Simulation summary

We ran PBE0@PBE on Sr2HfZrO6 in No. 123 (external pressure of 6 GPa) and found that its calculated band gap is 6.1 eV.
When LiSi2N3 in Cmc21 is calculated with SCAN, the mean electron effective mass is 0.79 m_e.
When ordered ZnTe0.75Se0.25 in No. 215 is calculated with PBEsol, the bulk modulus is 53 GPa.
When Sn in No. 206 (-2% [001] uniaxial strain) is calculated with PET-MAD-S 1.6 (machine-learned potential), the volume is 32 Å³/atom. Measurements on unstrained Sn (I41/amd) find a volume of 27.06 Å³/atom (298 K, diffraction).
We ran PBE+D3(BJ) on W3PtS2Se6 in No. 156 (+2.25% shear deformation between [1-100] and [0001]) and found that its mean distance to the nearest neighbour is 2.500 Å, its shortest distance from Pt to its first shell of neighbours is 2.548 Å and its longest distance from Pt to its first shell of neighbours is 2.560 Å.
When SrV2P4O14 in P-1 is calculated with r²SCAN, the net magnetic moment is 0.2 μB/atom.
We ran MACE-MPA-0 (machine-learned potential) on Mo6FeSe8 in No. 148 and found that its volume is 20 Å³/atom.
We ran MACE-MPA-0+D3(BJ) (machine-learned potential) on RbInZr2O6 in I-42m and found that its lowest optical phonon at the zone centre (negative if imaginary) is -133.0 cm⁻¹.
We ran PBE on Al4N3As in Pmm2 (on the lattice of Ga4N3As) (remark: doubtful: the k-mesh, or the interpolation on it, may be too coarse) and found that its density of states within about 0.2 eV of the Fermi level is 0.105 states/eV per atom.
When Hg3S2Se in R3 is calculated with r²SCAN (remark: doubtful), the formation energy is -0.2 eV/atom.
We ran PBE on C15 HfMo2 (remark: without LO-TO splitting) and found that its highest zone-center phonon frequency is 329 cm-1.
When Bi2SSeTe in No. 160 (100% unlike-species pairs, R3m ordering) is calculated with HSE06, the calculated band gap is 0.5 eV.
We ran PBE+D3(BJ)-ATM on alpha-cristobalite SiO2 in P41212 (at 6 GPa) and found that its hole mass (harmonic mean over directions) is 1.825 m_e.
We ran PBE on BaSrZr2O6 in No. 123 (remark: doubtful) and found that its hole mass (harmonic mean over directions) is 1.167 m_e.
When a sheet of GeBiSbTe4 is calculated with rev-vdW-DF2, the formation energy is -0.1 eV/atom.
We ran MACE-MPA-0 (machine-learned potential) on Pt4Bi7Sb in No. 146 and found that its volume is 26 Å³/atom.
When ordered In2S1.5Te1.5 in No. 12 is calculated with LDA (remark: doubtful: it includes the strain energy of another functional's geometry), the formation energy is -0.4 eV/atom.
We ran CHGNet 0.3.0 (machine-learned potential) on LaMnZn2 in No. 123 and found that its volume is 20 Å³/atom.
We ran PBE+D3 on a sheet of GeC (+0.8% uniaxial strain along a shortest lattice vector) (remark: without LO-TO splitting) and found that its highest zone-center phonon frequency is 817 cm-1.
We ran LDA on a sheet of ZnSiTe3 and found that its lowest optical phonon at the zone centre (negative if imaginary) is 23.39 cm⁻¹.
We ran PBE on 4H-ZnS (biaxial ε∥ = -1.6%, (0001) plane) and found that its lowest optical phonon at the zone centre (negative if imaginary) is 55.36 cm⁻¹, its mean electronic relative permittivity is 5.959, its long-wavelength refractive index (mean over directions) is 2.441 and its birefringence (extraordinary less ordinary index) is 0.040. In experiments on unstrained ZnS (phase not stated), the electronic permittivity is 5. In experiments on unstrained ZnS (wurtzite, P63mc), the size of the birefringence is 0.02. In experiments on unstrained ZnS (zincblende, F-43m), the refractive index is 2.4 (300 K).
We ran MACE-MPA-0 (machine-learned potential) on CoNi3Si8 in No. 221 (biaxial ε∥ = +0.75%, (001) plane) and found that its energy relative to the unstrained cell is 0.879 meV/atom and its mean in-plane stress, positive in tension is 1.410 GPa.
When GaAlO3 in No. 148 (uniaxially strained by +2.4% along [0001], zero transverse strain) is calculated with PBE, the mean distance to the nearest neighbour is 1.913 Å, the shortest distance from Ga to its first shell of neighbours is 1.946 Å and the longest distance from Ga to its first shell of neighbours is 2.155 Å.
When In5SbSe2Te7 in No. 156 is calculated with LDA (remark: doubtful: it includes the strain energy of another functional's geometry), the formation energy is -0.2 eV/atom.
When In2BP2Sb in No. 107 is calculated with PBE, the density is 4.599 g/cm³, the mean distance to the nearest neighbour is 2.371 Å, the lattice constant a is 3.989 Å, the lattice constant c is 19.25 Å and the mean distance from the B site to its first shell of neighbours is 1.784 Å.
We ran SevenNet-0 (machine-learned potential) on R8 Si (biaxial ε∥ = -1%, (0001) plane) and found that its volume is 18 Å³/atom. Measurements on unstrained Si (Fd-3m) find a volume of 20.02 Å³/atom (300 K, diffraction).
We ran rev-vdW-DF2 on SnPbSTe in No. 31 (-3% (010) biaxial strain, out-of-plane dimension fixed) and found that its mean distance to the nearest neighbour is 2.856 Å, its shortest distance from Pb to its first shell of neighbours is 2.705 Å and its longest distance from Pb to its first shell of neighbours is 2.913 Å.
We ran PBEsol on PbSn2SSe2 in No. 164 (-3.6% (11-20) biaxial strain, out-of-plane dimension fixed) and found that its mean distance to the nearest neighbour is 2.826 Å, its shortest distance from Pb to its first shell of neighbours is 2.931 Å and its longest distance from Pb to its first shell of neighbours is 2.982 Å.
When defect chalcopyrite CdAl2Te4 (biaxial ε∥ = +3%, (001) plane) is calculated with RPBE+D3, the hole mass (harmonic mean over directions) is 0.318 m_e.
When tetragonal SiS2 (biaxial ε∥ = -0.75%, (001) plane) is calculated with PBE+D3(BJ), the energy relative to the unstrained cell is 0.177 meV/atom and the mean in-plane stress, positive in tension is -0.182 GPa.
We ran TPSS on ordered W0.5Mo0.5 in No. 65 (-0.8% [001] uniaxial strain) and found that its density of states within about 0.2 eV of the Fermi level is 0.531 states/eV per atom and its mean Fermi velocity is 7.685 10⁵ m/s.
When ilmenite-type MnSnO3 in R-3 is calculated with r²SCAN, the density is 6.100 g/cm³, the mean distance to the nearest neighbour is 2.063 Å, the lattice constant a is 5.369 Å, the lattice constant c is 14.50 Å and the mean distance from the Sn site to its 6 nearest neighbours is 2.088 Å. Experimentally, MnSnO3 (R-3) has a = 5.359, c = 14.505 Å (diffraction).